When HfIr2NiSi4 (Pm) is calculated with PET-OMat-S (machine-learned potential), the average volume per atom is 15.2 Å^3/atom.
We ran DFT-PBEsol on SnGeCO (R3m, #160) and found that its average volume per atom is 14.6 Å^3/atom.
Measurements on unstrained HfSi (Pnma) find a volume of 16.97 Å³/atom (diffraction). When FeB-type HfSi (Pnma) (+1% uniaxial strain along [100]) is calculated with SevenNet-0 (machine-learned potential), the average volume per atom is 17.3 Å^3/atom.
We ran vdW-DF on MoNbAl6 (C2/m, #12) (at a pressure of 8 GPa) and found that its average volume per atom is 15.1 Å^3/atom.
When WMo2ReS8 (Cm, #8) (uniaxial strain ∥ [010]: -3%) is calculated with r2SCAN+D3(BJ), the average volume per atom is 17.6 Å^3/atom.
When ordered Hf0.5Zr0.5NbN2 (P2/m, #10) (biaxial ε∥ = +1.6%, (001) plane) is calculated with PET-OMat-S (machine-learned potential), the average volume per atom is 11.6 Å^3/atom.
We ran DFT-PBEsol on FeCoPt (P3m1) and found that its average volume per atom is 12.6 Å^3/atom.
We ran DFT-PBEsol on Zr3Mo3Si2 (R32, #155) (biaxial ε∥ = +2%, (0001) plane) and found that its average volume per atom is 17.0 Å^3/atom.